Calculated properties

crystal & space group & case & theory & result & experiment \\
\hline
Ni4O9P2 & Pnma & - & HSE06 & maximum local spin moment 1.757 μB & - \\
Ag6NbPS8 & P-4m2 & - & HSE06 & calculated energy gap 2.54 eV & - \\
Fe3Pd3Pt2 & Pmmm & cell parameters taken from Fe3Pd3Ni2 & BEEF-vdW & net magnetization 1.27 μB per atom & - \\
scandium oxide (Sc2O3) & R3m & - & HSEsol & calculated minimum direct energy gap 5.196 eV & Sc2O3 (cubic, Ia-3): band gap = 6.0 eV \\
Pt5Zn3 & Cmmm & uniaxial strain ε = +2% along [001] & HSE06 & calculated energy gap 0.00 eV & - \\
F3Ga2 & C2/m & external pressure of 16 GPa & LDA & calculated energy gap 1.53 eV & - \\
GeTa2W3 & Cmmm & - & PBEsol & average volume per atom 16.0 Å3/atom & - \\
C28H16N2 & C2/c & external pressure of 3 GPa & vdW-DF3-opt2 & average volume per atom 8.5 Å3/atom & C28H16N2 (C2/c) at ambient pressure: volume = 10.38 Å³/atom (190 K, diffraction) \\
CaGa4O7 & C2/c & +1% uniaxial strain along [010] & GFN1-xTB (tight binding) & average volume per atom 13.3 Å3/atom & unstrained CaGa4O7 (C2/c): volume = 13.36 Å³/atom (diffraction) \\
CH5NSe2 & Pc & at 4 GPa & HSE06+D3 & length of lattice vector a 3.881 Å; b-axis lattice constant 5.349 Å; c 10.32 Å; D_calc 2.930 g/cc; mean nearest-neighbour distance 1.216 Å & - \\
C6H14N4O4Se2 & P-1 & - & r2SCAN+D3(BJ)-ATM & average volume per atom 10.7 Å3/atom & - \\
Ag2CuF4 & Cmce & (001) plane strained biaxially by +0.5% & r²SCAN & average volume per atom 15.4 Å3/atom & - \\
GeHfN2O & Cc & (001) plane strained biaxially by -1.5% & HSE06 & calculated minimum direct energy gap 4.868 eV; strain energy 4.608 meV atom⁻¹; direction-averaged in-plane stress σip (positive for tension) -2.767 GPa & - \\
TiP-type AsHf & - & +3% equibiaxial strain in (0001), other strain components zero & mBEEF & density of electronic states g(E) within roughly 0.2 eV on either side of the Fermi level 0.331 states/eV per atom & - \\
carbon disulfide (CS2) & P4_2/mnm & - & optB86b-vdW & bulk modulus B 6 GPa & - \\
B8P6SbAs & Amm2 & -2.4% uniaxial strain along [001] & PBEsol & effective mass of electrons 0.29 m_0 & - \\